First-principles data

orthorhombic Ni2GeSi (No. 31) by r²SCAN -> electrical resistivity at 300 K 11 μΩ-cm
tetragonal CaAl3Au4 (No. 123) by HSE06 (remark: without LO-TO splitting) -> maximum zone-center phonon frequency (no LO-TO splitting) 263 1/cm
monoclinic Ca3La3As2PS3 (No. 8) by PBEsol -> bulk modulus 62 GPa
CsRbLi2Hg2S4 (Cmm2) by r²SCAN -> calculated smallest valence-to-conduction band gap at the same k-point 3.072 eV
RbPtO6Cl (P312), +0.5% uniaxial strain along [0001] by PBEsol (remark: without LO-TO splitting) -> maximum zone-center phonon frequency (no LO-TO splitting) 727 1/cm
Cd3HgZn2S6 (P3m1) by PET-OMat-S (machine-learned potential) -> bulk modulus 56 GPa
monoclinic KTlLi3I5 (No. 8) by PBEsol -> mean atomic volume 33 Å3/atom
rhombohedral GeSi11C2 (No. 160), uniaxial strain ε = -2.4% along [0001] by r²SCAN+rVV10 -> mean atomic volume 17 Å3/atom
tetragonal Sc3CuAl2 (No. 123) by HSE06 -> density of electronic states g(E) within roughly 0.2 eV on either side of the Fermi level 0.417 states/eV per atom, VRH shear modulus G 51.12 GPa, Young's modulus E in the Hill approximation 127.2 GPa, elastic modulus C11 123.0 GPa, elastic modulus C12 54.75 GPa, elastic modulus C13 69.20 GPa
cubic ScAuCo4 (No. 216) by PBEsol (remark: without LO-TO splitting) -> maximum zone-center phonon frequency (no LO-TO splitting) 328 1/cm
tetragonal Sr2AlNbO6 (No. 87), uniaxial strain ε = -2.4% along [110] by BEEF-vdW (remark: doubtful) -> mean atomic volume 12 Å3/atom
ReMn2Ga (Fm-3m) by r²SCAN (remark: doubtful: the cells may be in different spin or electronic states, so their differences needn't come from the stated change) -> crystallographic density Dx 12.43 g/cc, average nearest-neighbour interatomic distance 2.513 Å, unit-cell parameter a 5.804 Å, mean bond length between the Re site and its 8 nearest neighbours 2.513 Å
hexagonal Ta4Cu3 (No. 191) by PET-MAD-S 1.6 (machine-learned potential) -> formation energy per atom 0.0 eV per atom
orthorhombic RuWCN (No. 31) by PBEsol -> density of electronic states g(E) within roughly 0.2 eV on either side of the Fermi level 0.415 states/eV per atom
monoclinic Cr2TiNbHf2N6 (No. 5) by PBEsol -> formation energy per atom -1.3 eV per atom
tetragonal Ba2TaS2Se2 (No. 139) by LDA -> density of electronic states g(E) within roughly 0.2 eV on either side of the Fermi level 0.456 states/eV per atom
rhombohedral Ca2SSe (No. 166), under biaxial strain of +1.5% in the (0001) plane by r²SCAN -> unit-cell parameter a 4.178 Å, lattice constant c 19.97 Å, crystallographic density Dx 3.154 g/cc, average nearest-neighbour interatomic distance 2.915 Å, shortest Ca–neighbor distance in the first coordination shell 2.898 Å, longest Ca bond length in the first coordination shell 2.964 Å
tetragonal CuIn3N2S2 (No. 115) by HSE06 (remark: without LO-TO splitting) -> maximum zone-center phonon frequency (no LO-TO splitting) 533 1/cm
4H-SnS2 (P63mc) by GW (G0W0@PBE) -> calculated band gap Eg 2.1 eV; vs lab value: band gap 2.22 eV (4-layer polytype, optical absorption)
rhombohedral YNiCuZn (No. 160) by r²SCAN+rVV10 -> mean atomic volume 17 Å3/atom
orthorhombic MgSn2Bi2 (No. 36) by PBEsol (remark: without LO-TO splitting) -> maximum zone-center phonon frequency (no LO-TO splitting) 175 1/cm
tetragonal HfZrZn2 (No. 99) by LDA -> density of electronic states g(E) within roughly 0.2 eV on either side of the Fermi level 0.698 states/eV per atom, Fermi velocity averaged over the Fermi surface 3.571 10⁵ m/s
InGaNAs (R3m), -3% biaxial strain in the (0001) plane by r²SCAN+D4 -> calculated band gap Eg 0.0 eV
cubic YAg4Ga (No. 216) by LDA (remark: doubtful: it includes the strain energy of another functional's geometry) -> formation energy per atom -0.2 eV per atom
hexagonal ScTi5 (No. 189) by OFR2 -> density of electronic states g(E) within roughly 0.4 eV on either side of the Fermi level 1.128 states/eV per atom
tetragonal PtAu4 (No. 87), under biaxial strain of -1.5% in the (100) plane by EAM (force field) -> lowest zone-centre optic mode frequency (negative when imaginary) 36.64 1/cm
hexagonal WV4C5 (No. 187) by HISS -> density of electronic states g(E) within roughly 0.2 eV on either side of the Fermi level 0.654 states/eV per atom
trigonal CsCdGaCl6 (No. 149) by HSE06 -> calculated band gap Eg 5.0 eV
Ga3BAs4 (P-4m2), on the lattice of Ga3BP4 by PBEsol (remark: without LO-TO splitting) -> maximum zone-center phonon frequency (no LO-TO splitting) 635 1/cm
triclinic AuAsS2 (No. 2) by PBEsol -> me* 0.40 m_0
MgZrF6 (Fm-3m) by HSE06 -> mean atomic volume 16 Å3/atom
monoclinic ZrTiS4Br4 (No. 5) by rev-vdW-DF2 (remark: without LO-TO splitting) -> maximum zone-center phonon frequency (no LO-TO splitting) 544 1/cm